How well do first-principles methods describe NH4FeMo2O8 (Pnma)?

Volume. Experiment gives 11.49 Å³/atom (293 K, diffraction). Calculations give 11.49 Å³/atom with r2SCAN+U.